Simulation summary

According to DFT (PBE), titanium(II) sulfide (No. 63) has an average volume per atom of 15 Å^3/atom. In the lab, TiS (R-3m) shows a volume of 14.86 Å³/atom (diffraction).
According to SevenNet-0+D3(BJ) (machine-learned potential), ilmenite silver antimonate has an average volume per atom of 14 Å^3/atom. Experiment gives AgSbO3 (Fd-3m) a volume of 13.44 Å³/atom (298 K, diffraction).
At the DFT-LDA level, AlSc2N3 (No. 139) shows an average volume per atom of 10 Å^3/atom.
At the SevenNet-0 (machine-learned potential) level, Mo2Nb3CN4 (No. 38) (-1.5% biaxial strain in the (001) plane) shows an average volume per atom of 11 Å^3/atom.
According to GFN1-xTB (tight binding), AlGaAs2 (No. 156) (+1.2% biaxial strain in the (0001) plane) has an average volume per atom of 23 Å^3/atom.
At the GFN1-xTB (tight binding) level, fluorite-type cobalt disilicide (+1% uniaxial strain along [111]) shows an average volume per atom of 14 Å^3/atom. As measured, unstrained CoSi2 (Fm-3m) has a volume of 12.87 Å³/atom (diffraction).
At the PET-OMat-S (machine-learned potential) level, GeSi2O6 (C222) (-1% uniaxial strain along [001]) shows an average volume per atom of 15 Å^3/atom.
According to MACE-MPA-0 (machine-learned potential), hafnium orthosilicate (No. 150) has an average volume per atom of 21 Å^3/atom. Measurements on HfSiO4 (I41/amd) find a volume of 10.73 Å³/atom (diffraction).
At the AM05 level, Nb2CAs MAX phase (P63/mmc) shows an average volume per atom of 14 Å^3/atom.
At the PET-OMat-S (machine-learned potential) level, spinel iron chromium sulfide (No. 227) shows an average volume per atom of 18 Å^3/atom. As measured, FeCr2S4 (Fd-3m) has a volume of 17.85 Å³/atom (diffraction).
According to DFT (PBE), silicon dioxide (No. 141) has an average volume per atom of 9 Å^3/atom. In the lab, SiO2 (P3221) shows a volume of 12.58 Å³/atom (298 K, diffraction).
According to DFT (PBEsol), InSc4N5 (No. 12) (+2% uniaxial strain along [100]) has an average volume per atom of 12 Å^3/atom.
According to DFT (PBEsol), hafnium titanate (No. 115) (at 6 GPa) has an average volume per atom of 10 Å^3/atom.
According to DFT (PBE), BiPb2GaO6 (No. 225) has an average volume per atom of 14 Å^3/atom.
At the DFT (PBEsol) level, CoTi (Pm-3m) shows an average volume per atom of 13 Å^3/atom.
According to GFN1-xTB (tight binding), Si2GeSn (Cm) (-1% uniaxial strain along [100]) has an average volume per atom of 25 Å^3/atom.
At the DFT (PBEsol) level, 2H-copper indium oxide (No. 194) shows an average volume per atom of 14 Å^3/atom. In the lab, CuInO2 (R-3m) shows a volume of 13.60 Å³/atom (diffraction).
According to DFT (PBE), L10 ZnNi has an average volume per atom of 12 Å^3/atom. In experiments on it, the volume is 12.19 Å³/atom (diffraction).
According to DFT-LDA, ZnCdO2 (No. 156) (-1.5% biaxial strain in the (0001) plane) has an average volume per atom of 13 Å^3/atom.
At the BLYP level, cubic perovskite BZO shows an average volume per atom of 16 Å^3/atom. In the lab, it shows a volume of 14.73 Å³/atom (diffraction).
At the RPBE level, AlGa3O6 (No. 8) shows an average volume per atom of 11 Å^3/atom.
At the PET-OMat-S+D3(BJ) (machine-learned potential) level, h-scandium mononitride (No. 194) shows an average volume per atom of 13 Å^3/atom. In the lab, ScN (Fm-3m) shows a volume of 10.94 Å³/atom (diffraction).
At the optB88-vdW level, SrCu2Sb2 (P-3m1) shows an average volume per atom of 26 Å^3/atom.
According to r2SCAN meta-GGA, cubic perovskite cesium cadmium fluoride (No. 221) has an average volume per atom of 18 Å^3/atom.
At the SevenNet-0 (machine-learned potential) level, Pb2ZrTiO6 (Pmm2) (-0.75% uniaxial strain along [100]) shows an average volume per atom of 15 Å^3/atom.
At the MACE-MPA-0 (machine-learned potential) level, In3YN4 (No. 65) (+1.5% biaxial strain in the (100) plane) shows an average volume per atom of 14 Å^3/atom.
At the rigid-ion Morse (force field) level, rock-salt strontia (No. 225) (at 5 GPa) shows an average volume per atom of 16 Å^3/atom. When SrO (Fm-3m) at ambient pressure is measured, the volume is 14.99 Å³/atom (diffraction).
According to SevenNet-l3i5 (machine-learned potential), Fe2ScLiO4 (No. 123) (at 4 GPa) has an average volume per atom of 11 Å^3/atom.
According to LAK, cubic rubidium telluride has an average volume per atom of 53 Å^3/atom.
At the DFT (PBEsol) level, Cu2La (No. 191) shows an average volume per atom of 20 Å^3/atom. As measured, Cu2La (P6/mmm) has a volume of 20.81 Å³/atom (diffraction).
According to SevenNet-l3i5 (machine-learned potential), GaInPSb (No. 160) has an average volume per atom of 28 Å^3/atom.
At the PBE+U level, TaMnF6 (No. 132) shows an average volume per atom of 13 Å^3/atom.